Relaxed structures from a DFT study of Mn on Mo's site in MoTe2 (P63/mmc)

They can include metastable forms and reference structures, such as a clean host or a free molecule. Learned potentials proposed many of the starting structures, and made any amorphous part.

A periodic cell (MnMo17Te36, charge +1), relaxed in DD-RSH-CAM:
54
Lattice="10.6266 0 0 5.3133 9.2029 0 0 0 14.1809" pbc="T T T"
Te 7.079 4.089 1.744
Te 5.323 7.13 1.744
Te 8.867 7.151 1.71
Te 1.744 0.983 1.816
Te 5.316 1.014 1.78
Te 8.927 1.048 1.842
Te 3.527 4.072 1.768
Te 10.591 4.072 1.819
Te 12.402 7.146 1.775
Mo 3.534 2.019 3.544
Mn 10.652 2.044 3.545
Mo 7.056 2.074 3.547
Mo 5.312 5.093 3.545
Mo 12.387 5.104 3.547
Mo 8.786 5.168 3.546
Mo 7.113 8.074 3.545
Mo 14.191 8.114 3.544
Mo 10.605 8.153 3.545
Te 8.927 1.047 5.249
Te 1.744 0.982 5.274
Te 5.316 1.013 5.312
Te 3.529 4.07 5.323
Te 7.08 4.088 5.348
Te 10.592 4.071 5.272
Te 5.323 7.129 5.345
Te 12.403 7.146 5.315
Te 8.866 7.152 5.38
Te 3.538 2.027 8.858
Te 7.083 2.028 8.859
Te 10.625 2.03 8.863
Te 5.308 5.096 8.868
Te 8.855 5.097 8.86
Te 12.394 5.098 8.858
Te 7.081 8.166 8.864
Te 10.627 8.166 8.866
Te 14.166 8.166 8.86
Mo 1.774 1.012 10.637
Mo 5.315 1.016 10.635
Mo 8.857 1.011 10.636
Mo 3.538 4.075 10.636
Mo 7.089 4.076 10.634
Mo 10.629 4.081 10.634
Mo 8.856 7.146 10.636
Mo 12.403 7.145 10.636
Mo 5.313 7.15 10.637
Te 3.539 2.028 12.413
Te 7.083 2.029 12.412
Te 10.624 2.031 12.408
Te 5.308 5.095 12.403
Te 8.854 5.096 12.408
Te 12.392 5.098 12.413
Te 7.082 8.166 12.41
Te 10.626 8.167 12.405
Te 14.165 8.167 12.412

A periodic cell (MnMo17Te36, charge +1, net moment 4 μB), relaxed in DD-RSH-CAM:
54
Lattice="10.6266 0 0 5.3133 9.2029 0 0 0 14.1809" pbc="T T T"
Te 5.326 0.989 1.667
Te 8.91 7.194 1.689
Te 12.371 7.188 1.663
Te 1.848 0.946 1.766
Te 8.825 1.004 1.835
Te 3.508 4.072 1.79
Te 7.085 4.092 1.777
Te 10.602 4.21 1.763
Te 5.313 7.155 1.775
Mo 3.657 1.975 3.538
Mo 6.936 2.021 3.54
Mn 10.753 2.126 3.538
Mo 5.295 5.102 3.539
Mo 8.806 5.258 3.54
Mo 12.401 5.254 3.539
Mo 7.175 8.067 3.538
Mo 14.073 8.058 3.538
Mo 10.665 8.201 3.539
Te 8.825 1.004 5.243
Te 1.848 0.945 5.312
Te 3.508 4.072 5.286
Te 7.085 4.092 5.3
Te 10.603 4.209 5.313
Te 5.313 7.154 5.302
Te 5.325 0.987 5.411
Te 8.91 7.194 5.388
Te 12.373 7.188 5.415
Te 3.537 2.044 8.861
Te 7.083 2.044 8.86
Te 10.623 2.042 8.861
Te 5.309 5.109 8.861
Te 8.85 5.11 8.862
Te 12.395 5.109 8.86
Te 7.08 8.177 8.862
Te 10.626 8.181 8.87
Te 14.168 8.18 8.859
Mo 1.772 1.024 10.636
Mo 5.316 1.033 10.636
Mo 8.857 1.025 10.635
Mo 3.541 4.091 10.635
Mo 7.084 4.091 10.636
Mo 10.627 4.092 10.635
Mo 5.313 7.159 10.635
Mo 8.853 7.158 10.635
Mo 12.406 7.158 10.635
Te 3.537 2.044 12.411
Te 7.084 2.044 12.412
Te 10.623 2.043 12.411
Te 5.309 5.11 12.41
Te 8.851 5.11 12.409
Te 12.395 5.109 12.41
Te 7.08 8.177 12.409
Te 10.627 8.18 12.4
Te 14.168 8.179 12.411

A periodic cell (MnMo17Te36, charge +1), relaxed in DD-RSH-CAM with forces of up to 0.12 eV/Å left:
54
Lattice="10.6266 0 0 5.3133 9.2029 0 0 0 14.1809" pbc="T T T"
Te 5.321 1.001 1.709
Te 8.892 7.184 1.704
Te 12.38 7.18 1.706
Te 1.83 0.965 1.761
Te 8.818 0.999 1.789
Te 3.531 4.086 1.793
Te 7.087 4.098 1.765
Te 10.609 4.184 1.757
Te 5.318 7.158 1.766
Mo 3.611 1.993 3.54
Mo 6.996 2.041 3.539
Mn 10.666 2.074 3.54
Mo 5.323 5.118 3.54
Mo 8.826 5.208 3.54
Mo 12.388 5.203 3.54
Mo 7.147 8.106 3.541
Mo 14.118 8.102 3.541
Mo 10.641 8.189 3.54
Te 1.833 0.964 5.321
Te 8.817 0.999 5.292
Te 3.532 4.084 5.287
Te 7.088 4.096 5.314
Te 10.608 4.181 5.322
Te 5.319 7.156 5.316
Te 5.322 1 5.37
Te 8.894 7.181 5.377
Te 12.38 7.178 5.375
Te 3.539 2.043 8.859
Te 7.084 2.045 8.859
Te 10.625 2.043 8.86
Te 5.31 5.11 8.86
Te 8.853 5.111 8.86
Te 12.396 5.111 8.859
Te 7.082 8.179 8.86
Te 10.627 8.181 8.865
Te 14.17 8.18 8.858
Mo 1.774 1.026 10.635
Mo 5.316 1.031 10.634
Mo 8.859 1.026 10.634
Mo 3.543 4.092 10.634
Mo 7.086 4.093 10.634
Mo 10.629 4.094 10.633
Mo 5.315 7.16 10.634
Mo 8.857 7.16 10.634
Mo 12.405 7.159 10.634
Te 3.539 2.044 12.409
Te 7.085 2.045 12.409
Te 10.625 2.045 12.408
Te 5.31 5.111 12.408
Te 8.853 5.111 12.407
Te 12.395 5.111 12.409
Te 7.082 8.178 12.408
Te 10.627 8.181 12.402
Te 14.169 8.18 12.408

A periodic cell (MnMo17Te36, charge -1, net moment 4 μB), relaxed in DD-RSH-CAM with forces of up to 0.10 eV/Å left:
54
Lattice="10.6266 0 0 5.3133 9.2029 0 0 0 14.1809" pbc="T T T"
Te 5.306 0.972 1.633
Te 8.895 7.225 1.656
Te 12.365 7.201 1.677
Te 1.85 0.961 1.762
Te 8.817 1.004 1.825
Te 3.51 4.076 1.822
Te 7.126 4.077 1.843
Te 10.608 4.176 1.81
Te 5.311 7.155 1.782
Mo 3.692 1.935 3.542
Mo 6.894 1.923 3.541
Mn 10.734 2.013 3.541
Mo 5.303 5.125 3.542
Mo 12.386 5.29 3.542
Mo 8.868 5.356 3.543
Mo 7.181 8.075 3.542
Mo 14.07 8.081 3.543
Mo 10.623 8.208 3.542
Te 7.127 4.076 5.241
Te 1.85 0.961 5.322
Te 8.818 1.004 5.258
Te 3.509 4.077 5.262
Te 10.609 4.175 5.271
Te 5.311 7.154 5.304
Te 8.894 7.226 5.428
Te 12.366 7.201 5.408
Te 5.306 0.972 5.45
Te 5.311 5.109 8.849
Te 3.537 2.048 8.857
Te 7.085 2.048 8.855
Te 10.624 2.047 8.855
Te 8.851 5.112 8.855
Te 12.395 5.111 8.853
Te 7.076 8.18 8.857
Te 10.625 8.182 8.864
Te 14.17 8.182 8.854
Mo 1.771 1.027 10.632
Mo 5.316 1.033 10.633
Mo 8.858 1.027 10.632
Mo 3.543 4.096 10.632
Mo 7.083 4.095 10.633
Mo 10.628 4.096 10.632
Mo 5.313 7.156 10.631
Mo 8.853 7.16 10.632
Mo 12.404 7.159 10.631
Te 3.538 2.048 12.409
Te 7.087 2.047 12.411
Te 10.624 2.047 12.409
Te 5.31 5.11 12.415
Te 8.851 5.112 12.41
Te 12.395 5.111 12.411
Te 7.077 8.179 12.406
Te 10.627 8.18 12.4
Te 14.169 8.181 12.408

A periodic cell (MnMo17Te36, charge -2, net moment 5 μB), relaxed in DD-RSH-CAM:
54
Lattice="10.6266 0 0 5.3133 9.2029 0 0 0 14.1809" pbc="T T T"
Te 5.348 0.984 1.695
Te 10.601 4.212 1.715
Te 8.912 7.155 1.686
Te 12.353 7.183 1.651
Te 1.859 0.941 1.769
Te 8.835 0.987 1.808
Te 3.492 4.068 1.829
Te 7.075 4.106 1.777
Te 5.318 7.203 1.829
Mo 3.668 1.941 3.541
Mo 6.994 2.035 3.542
Mn 10.644 2.145 3.544
Mo 5.309 5.116 3.542
Mo 8.813 5.228 3.54
Mo 12.35 5.292 3.541
Mo 7.273 8.085 3.544
Mo 13.996 8.089 3.542
Mo 10.651 8.163 3.541
Te 1.86 0.941 5.314
Te 8.833 0.988 5.276
Te 3.491 4.068 5.253
Te 7.076 4.106 5.305
Te 5.317 7.202 5.257
Te 5.346 0.982 5.386
Te 10.604 4.213 5.37
Te 8.914 7.151 5.397
Te 12.353 7.182 5.432
Te 5.309 5.111 8.849
Te 3.543 2.044 8.851
Te 7.085 2.045 8.856
Te 10.629 2.045 8.854
Te 8.852 5.109 8.852
Te 12.396 5.108 8.851
Te 7.082 8.176 8.851
Te 10.622 8.179 8.862
Te 14.171 8.181 8.854
Mo 1.781 1.022 10.631
Mo 5.316 1.029 10.634
Mo 8.861 1.026 10.632
Mo 3.545 4.091 10.633
Mo 7.083 4.095 10.632
Mo 10.628 4.097 10.634
Mo 5.316 7.157 10.632
Mo 8.851 7.154 10.632
Mo 12.404 7.156 10.631
Te 3.541 2.042 12.416
Te 7.088 2.045 12.41
Te 10.63 2.043 12.409
Te 5.309 5.111 12.416
Te 8.85 5.108 12.414
Te 12.398 5.109 12.412
Te 7.083 8.178 12.412
Te 10.624 8.175 12.403
Te 14.17 8.179 12.409

A periodic cell (MnMo17Te36, net moment 3 μB), relaxed in DD-RSH-CAM:
54
Lattice="10.6266 0 0 5.3133 9.2029 0 0 0 14.1809" pbc="T T T"
Te 5.317 0.97 1.694
Te 8.899 7.169 1.672
Te 12.362 7.169 1.697
Te 1.84 0.928 1.78
Te 8.833 0.994 1.837
Te 3.511 4.059 1.824
Te 7.087 4.073 1.784
Te 10.591 4.181 1.776
Te 5.312 7.145 1.782
Mo 3.642 1.935 3.545
Mo 6.957 2.01 3.546
Mn 10.722 2.091 3.545
Mo 5.327 5.105 3.545
Mo 12.364 5.234 3.545
Mo 8.794 5.264 3.546
Mo 7.193 8.028 3.544
Mo 14.093 8.062 3.545
Mo 10.626 8.17 3.545
Te 1.839 0.927 5.311
Te 8.833 0.993 5.254
Te 3.511 4.059 5.266
Te 7.088 4.072 5.307
Te 10.592 4.182 5.313
Te 5.313 7.144 5.309
Te 5.316 0.968 5.396
Te 8.898 7.17 5.419
Te 12.364 7.169 5.394
Te 3.537 2.03 8.859
Te 7.083 2.03 8.86
Te 10.623 2.029 8.86
Te 5.307 5.094 8.858
Te 8.85 5.095 8.862
Te 12.395 5.095 8.858
Te 7.078 8.164 8.862
Te 10.626 8.168 8.868
Te 14.167 8.166 8.858
Mo 1.771 1.011 10.636
Mo 5.314 1.017 10.636
Mo 8.857 1.011 10.636
Mo 3.541 4.077 10.636
Mo 7.082 4.077 10.636
Mo 10.627 4.078 10.635
Mo 5.311 7.143 10.635
Mo 8.854 7.145 10.636
Mo 12.403 7.143 10.635
Te 3.537 2.03 12.414
Te 7.084 2.03 12.413
Te 10.623 2.029 12.412
Te 5.307 5.095 12.414
Te 8.85 5.095 12.409
Te 12.395 5.095 12.413
Te 7.078 8.163 12.409
Te 10.627 8.165 12.403
Te 14.167 8.165 12.412
